Simulation summary

crystal & space group & method & remark & enthalpy of formation [eV/atom] & expt. \\
\hline
α-Mg3Bi2 & P-3m1 & r2SCAN+rVV10, corrected for spin-orbit coupling & - & -0.3 & formation enthalpy -36.5 kcal/mol \\
monoclinic Al2Mo3O12 & - & r2SCAN+D3 & D3 may have made this false & -2.5 & - \\
PbVO3Cl & Pnma & PBEsol & - & -1.9 & - \\
GdPt & Pnma & PET-OMat (a learned potential that was trained on PBE), at its own relaxed structure and not DFT's & - & -1.2 & formation enthalpy -218.6 kJ/mol (powder, direct synthesis calorimetry) \\
GdAs & Fm-3m & LDA & - & -1.6 & formation enthalpy -74.4 kcal/mol, or -1.61 eV/atom (NaCl structure) \\
MnTiO3-I & - & PBEsol & - & -2.4 & formation enthalpy -2.817 eV/atom (298 K, Kubaschewski's thermochemical tables) \\
Sr2ZnSn2OS6 & P-421m & revPBE & - & -1.2 & - \\
Na2CdGe2Se6 & #9 & AM05 & - & -0.6 & - \\
β-PdH & - & PBE & - & -0.1 & - \\
rock-salt UO & - & HSEsol & - & -2.6 & - \\
α-MnSO4 & - & r2SCANh & - & -1.8 & formation enthalpy -1.836 eV/atom (orthorhombic, 298 K) \\
delta-TiH2 & #225 & BLYP & - & -0.4 & formation enthalpy -130.3 kJ/mol, or -0.4502 eV/atom (reaction calorimetry with H2 gas at 323 K) \\